First-principles data

r²SCAN gives Al3As2Sb in I-4m2, No. 119 (biaxially strained by -1% in the (001) plane) a static dielectric constant ε0 of 10.7.
rigid-ion Morse (force field) predicts that SnGeSi2O8 in Pm, No. 6 (biaxially strained by -1.5% in the (001) plane) has an atomic volume of 9.3 Å³ per atom.
PET-OMat-S (machine-learned potential) predicts that InAl2N3 in P3m1, No. 156 (uniaxial [11-20] strain of +3%, laterally clamped) (remark: without LO-TO splitting) has a maximum zone-center phonon frequency (no LO-TO splitting) of 746 cm-1.
PBEsol predicts that Hf2ZrNbO8 in Amm2 (+1.5% uniaxial strain along [100], other dimensions held) (remark: doubtful) has a DOS within ~0.4 eV of EF of 0.302 states/eV per atom.
HSE06@PBE predicts that ordered Ge1.5Si1.5N4 in P-6, No. 174 has a computed minimum direct band gap of 4.763 eV.
PBE predicts that WVO4 in P21/c, No. 14 (FM state) has a formation enthalpy of -2.11 eV per atom.
PBE predicts that HfZrTi2Si8 in Cm, No. 8 (under 8 GPa pressure) has a longest Zr bond length in the first coordination shell of 2.953 angstrom and a volume strain εV of -5.472 %.
PBEsol gives PbCdSe2 in P3m1, No. 156 (remark: doubtful) a me* of 0.25 m_0.
PBEsol gives NbVO5 in Cm, No. 8 (biaxially strained by -1.5% in the (001) plane) an atomic volume of 12.8 Å³ per atom.
RPBE gives TaOTe in Pmn21, No. 31 a DOS within ~0.2 eV of EF of 0.604 states/eV per atom.
r²SCAN predicts that ordered Sn0.4375Ge0.1875Si0.375 in Pm, No. 6 (biaxially strained by +3% in the (010) plane) has a unit cell dimension a of 7.555 angstrom, a b lattice parameter of 4.105 angstrom, a c of 14.36 angstrom, a density of 4.538 g cm⁻³, a mean nearest-neighbor separation of 2.562 angstrom and a shortest Ge nearest-neighbour distance of 2.515 angstrom.
PET-OMat-S (machine-learned potential) gives LaBiFe2O6 in R3, No. 146 (biaxially strained by +1.6% in the (0001) plane) an atomic volume of 13.0 Å³ per atom.
PBEsol predicts that V2WNb2C5 in R-3m (-1% biaxial strain in the (0001) plane) has a DOS within ~0.2 eV of EF of 0.502 states/eV per atom, a strain energy of 3.506 meV per atom and a mean in-plane normal stress in the tension-positive convention of -5.593 GPa.
PBEsol predicts that TaSbO5 in I4mm, No. 107 (under 15 GPa pressure) has a computed minimum direct band gap of 1.733 eV.
PBEsol predicts that ordered Mg0.5Cd0.5F2 in Cmmm, No. 65 (biaxially strained by -1.5% in the (010) plane) has a lowest ω_opt(Γ) (< 0 if imaginary) of -51.53 cm-1.
PBE+U gives GdGaOSe2 in Pca21, No. 29 a magnetic moment of 0.00 μ_B/atom.
In the lab, SiO2 (P3121) shows a volume of 12.62 Å³/atom (diffraction). non-SCC DFTB (tight binding) predicts that silica (SiO2) in Pna21, No. 33 has an atomic volume of 13.9 Å³ per atom.
PET-OMat-S (machine-learned potential) predicts that Pt2GeSi in Pmn21 (-0.5% biaxial strain in the (010) plane) has a strain energy of 0.448 meV per atom and a mean in-plane normal stress in the tension-positive convention of -0.914 GPa.
Experimentally, unstrained ZnO (zinc blende, F-43m) has a band gap of 3.27 eV. HSE06@PBE gives B3 zinc oxide (-3% strain applied along the [111] axis) a computed minimum direct band gap of 2.413 eV.
r2SCAN+D3(BJ) predicts that ordered Ge0.5Si0.5C in R3m, No. 160 (under 3 GPa pressure) has a computed Eg of 0.00 eV.
PBEsol gives cesium tetrachlorochromate(II) (Cs2CrCl4) in I4/mmm, No. 139 an atomic volume of 29.7 Å³ per atom.
When TaO2 (tetragonal, P42/mnm) at ambient pressure is measured, a = 4.709, c = 3.065 Å and the density is 10 g/cm³ (298 K). PBEsol gives rutile-type tantalum dioxide (under 3 GPa pressure) a unit cell dimension a of 4.938 angstrom, a c of 2.843 angstrom, a density of 10.20 g cm⁻³, a mean nearest-neighbor separation of 2.000 angstrom, a shortest Ta nearest-neighbour distance of 2.000 angstrom and a longest Ta bond length in the first coordination shell of 2.061 angstrom.
PBE predicts that Cr2WMoN4 in Pmm2, No. 25 ((001) biaxial strain, ε∥ = +1.5%, ε⊥ = 0) has a DOS within ~0.2 eV of EF of 0.549 states/eV per atom, a spin polarisation in the vicinity of the Fermi level of 38.07 % and a largest local spin magnetic moment μ_spin of 1.629 Bohr magnetons.
PET-MAD-S 1.6 (machine-learned potential) predicts that VSiC2 in P3m1, No. 156 (remark: without LO-TO splitting) has a maximum zone-center phonon frequency (no LO-TO splitting) of 822 cm-1.